Within GGA-PBEsol, Ag5Zn3 in Cmmm (on the lattice of Pt5Zn3) is found to have a DOS near E_F (about ±0.2 eV) of 0.263 states/eV per atom. Within r2SCAN+D3(BJ), HfSTe in Aem2, orthorhombic (shear strain of +2.25% between the [001] and [010] directions) is found to have a DOS near E_F (about ±0.2 eV) of 0.130 states/eV per atom, a total energy per atom referenced to zero strain of 1.859 meV/atom and a σ_shear of 0.964 GPa. In5P2Bi2Sb in C2, monoclinic was studied in r²SCAN, where its density equals 6.078 g cm⁻³, its mean NN distance equals 2.667 Å, its lattice constant a equals 14.16 Å, its unit cell dimension b equals 6.373 Å, its cell parameter along the c axis equals 10.02 Å and its β (conventional cell) equals 134.7 °. Sr3WO6 in C2/m was studied in GGA-PBEsol, where its ΔE_f equals -2.82 eV per atom. In the lab, I (Cmce) shows a volume of 41.15 Å³/atom (100 K, diffraction). Within HSE06+D3, orthorhombic iodine is found to have an average volume per atom of 45.6 Å^3/atom. AsOF in P2_1, monoclinic (-1% (010) biaxial strain) was studied in HSE12, where its theoretical E_g^dir equals 6.019 eV. Within PET-OMat-S (machine-learned potential), In3Au3Ag3Cu in P3m1, trigonal is found to have a lowest Γ-point phonon frequency excluding acoustic modes (imaginary reported as negative) of 27.45 cm^-1. PbTaBa2O6 in P4/mmm, tetragonal was studied in GGA-PBEsol, where its lowest Γ-point phonon frequency excluding acoustic modes (imaginary reported as negative) equals -148.3 cm^-1. Sr2Co3Sb4 in P-4m2 was studied in PBEsol+DMFT, where its largest local d moment surviving at long times in the paramagnet equals 0.589 μB, its largest instantaneous d-electron local moment equals 1.463 μB and its m*/m_band equals 1.763. WLaSr2O6 in C2/m, monoclinic (+1% (001) biaxial strain) was studied in r²SCAN, where its average volume per atom equals 15.2 Å^3/atom. Within MACE-MPA-0 (machine-learned potential), Nb7C2N5 in Immm, orthorhombic (ordering with Immm symmetry, 43% of pairs unlike) is found to have a ΔE_f of -0.81 eV per atom. SnAl2BaO6 in P4/mmm, tetragonal (external pressure of 12 GPa) was studied in r²SCAN, where its lattice constant a equals 3.728 Å, its cell parameter along the c axis equals 7.248 Å, its density equals 6.694 g cm⁻³, its mean NN distance equals 1.971 Å, its minimum first-shell coordination distance d_min of O equals 1.758 Å and its first-shell O bond distance (max.) equals 1.873 Å. VMo2Si3C6 in P3m1 (+2% uniaxial strain along [1-100]) was studied in HSE, where its theoretical E_g equals 0.00 eV. Within RPA@r2SCAN, TlRhNbLi in F-43m, cubic (remark: doubtful: it includes the strain energy of another functional's geometry) is found to have a ΔE_f of -0.22 eV per atom. Within HSE, TaHfScO6 in P-31c, trigonal (-2.25% (0001) biaxial strain) is found to have a theoretical E_g^dir of 5.466 eV, a total energy per atom referenced to zero strain of 16.23 meV/atom and an average in-plane stress (tensile positive) of -9.789 GPa. Within HSE, V2NbIr3 in P4/mmm is found to have an average volume per atom of 14.2 Å^3/atom. C20H14MnS10 in P-1, triclinic was studied in HSE (remark: doubtful: the gap is so narrow that the bands may be inverted), where its conduction-band effective mass equals 0.59 m₀. Within HSE, Zn3CrSe4 in P-43m, cubic (AFM stacking of FM (111) layers) is found to have a maximum local spin moment of 3.725 μB. Sr2YScCu4Zn4 in C2/m was studied in BLYP, where its DOS near E_F (about ±0.4 eV) equals 0.740 states/eV per atom. AlPtCr in P6_3/mmc, hexagonal was studied in GGA-PBEsol (remark: not the ground state), where its v_t (polycrystal) equals 2.233 km/s and its θ_D from elastic constants equals 307.0 K. Ta2W3Ti2 in R-3m (on the lattice of Ta2W3Mo2) was studied in SCAN+rVV10, where its theoretical E_g equals 0.00 eV. Within HSE, ordered HgBeSe0.5Te1.5 in P3m1, trigonal (+2.4% (10-10) biaxial strain) is found to have a theoretical E_g of 0.17 eV. NiPdBa2Sb2 in P-6m2, hexagonal was studied in GGA-PBEsol, where its DOS near E_F (about ±0.2 eV) equals 0.893 states/eV per atom, its spin polarization ratio near the Fermi energy equals -10.64 %, its Hill-averaged shear modulus G_H equals 21.53 GPa, its VRH-averaged elastic modulus E equals 57.39 GPa, its C11 equals 100.9 GPa and its C12 equals 69.80 GPa. ordered PbGe0.4Sn0.6 in Imm2, orthorhombic (+2% (010) biaxial strain) was studied in PET-MAD-S 1.6 (machine-learned potential), where its average volume per atom equals 36.6 Å^3/atom. Within revTPSS, PdCu2Al3 in P4/mmm (+1.6% biaxial strain in the (001) plane, other dimensions held) is found to have a theoretical E_g of 0.00 eV. Within OFR2, AgCu in P4/mmm (-0.75% uniaxial strain along [110]) is found to have an average volume per atom of 14.1 Å^3/atom. hafnium dodecaboride in Fm-3m, cubic was studied in GGA-PBEsol, where its ΔE_f equals -0.20 eV per atom. Within PBE0-1/3, C3H6O in P21/c is found to have a theoretical E_g^dir of 7.003 eV. MoWO6 in P4mm (-1.6% uniaxial strain along [110]) was studied in r²SCAN, where its uniaxial stress (tension positive) equals -7.355 GPa. Within B3LYP, PbGe2SeTe2 in I4/mmm is found to have a theoretical E_g of 1.22 eV. Ga3RuLa in I4mm, tetragonal was studied in r²SCAN, where its density equals 7.557 g cm⁻³, its mean NN distance equals 2.623 Å, its lattice constant a equals 4.281 Å, its cell parameter along the c axis equals 10.77 Å and its average nearest-neighbor distance at the 5-coordinate Ru site equals 2.494 Å. As measured, unstrained MgY (Pm-3m) has a C44 of 39 GPa. MgY in Pm-3m (on the lattice of MgLa) was studied in r²SCAN, where its C44 equals 35.82 GPa, its speed of sound (longitudinal, polycrystalline) equals 4.389 km/s, its v_t (polycrystal) equals 2.749 km/s and its θ_D from elastic constants equals 285.2 K.